Computed values

K3Na3Tb2Cl12 (space group Ia-3d) by r²SCAN+rVV10 (remark: 4f moments left out) -> net magnetic moment 0.0 μB/atom
AcRh2Ge2 (space group I4/mmm), (103) surface by r2SCAN -> work function 3.7 eV
3C-GaInN2 voltage-blocking layer 20 µm thick with a dopant concentration of 2·10¹⁵ cm⁻³ by VASP (PBE) -> breakdown voltage 50.7 V, log10 of the tunnelling current at breakdown 2.14 A/cm², electrons' drift velocity at breakdown 3.79 10⁷ cm/s, holes' ionisation threshold 1.20 eV
SnAl5Zr2 (space group P4/mmm), (110) slab by r2SCAN -> work function 4.1 eV
RhTh (space group Pm-3m) by r²SCAN+rVV10 -> net magnetic moment 0.0 μB/atom
TlVO3 (space group Pbcm) by PBEsol -> density 6.18 g/cm³; vs experiment: density = 6.09 g/cm³ (290 K)
La2MoO12Te3 (space group Pnma) by r²SCAN+D4 -> volume 15 Å³/atom; vs experiment: volume = 16.18 Å³/atom (293 K, diffraction)
Mg3Li (space group Fm-3m) by r2SCAN -> formation energy 0.0 eV/atom
complex of NV⁻ and a side-position Si impurity in diamond at an applied strain of (+0.1, +0.1, −2)% by VASP (PBE) -> zero-field splitting D 3006 MHz, rhombic splitting E 412 MHz, contact coupling a of ¹³C at C1 108 MHz
HfBr2F2 (space group P4/mmm) by r²SCAN+rVV10 -> formation energy -2.7 eV/atom
Ag2Cs2GeS4 (space group P2/c) by r2SCAN -> formation energy -0.8 eV/atom
α-cadmium diphosphide by r²SCAN+rVV10 -> formation energy -0.2 eV/atom
+0.5% strained surface with H–Si(NH)–Si–OH dimers by PBE -> strain and crowding energy 1.18 eV per dimer, ionisation energy 4.15 eV
Zn2Ir3La (space group P6/mmm) by PBE -> volume 18 Å³/atom
Al2CuTlTe4 (space group Amm2) by HSE06+D3 -> calculated least direct gap 1.36 eV, density 5.88 g/cm³
ε1-Cu3Ge (space group Pmmn) by r2SCAN -> density 8.84 g/cm³, energy above competing phases 15 meV/atom, cohesive energy 3.88 eV/atom, states at Fermi level 0.26 per eV per atom
RbTaO3 (space group Pm-3m) by HSE06 -> calculated band gap 3.5 eV
ThSnBr6 (space group R-3) by r²SCAN+rVV10 -> formation energy -1.5 eV/atom
Pd6P (space group P4/mmm), (112) slab by r2SCAN -> work function 5.0 eV
AgPd2MgSr (space group Pmmn), (001) slab by r2SCAN -> surface energy 0.8 J/m2
B2 BeRh by PBE -> volume 11 Å³/atom
rhodium monoboride (space group Cmcm) by r2SCAN -> volume 10 Å³/atom
Si: silicon with 3 Si added, in charge state +2, structure 5f1280 by our DFT code (PBEsol) -> energy from the start 1.52 eV
Pd3Hf2Mg3 (space group P4mm), (001) slab by PET-MAD, on a structure that it relaxed and DFT didn't -> adsorption energy of H by a learned potential, which relaxed the structure -0.12 eV, adsorption energy of CO by a learned potential, which relaxed the structure -0.95 eV, adsorption energy of H less that of CO by a learned potential, which relaxed the structure 0.84 eV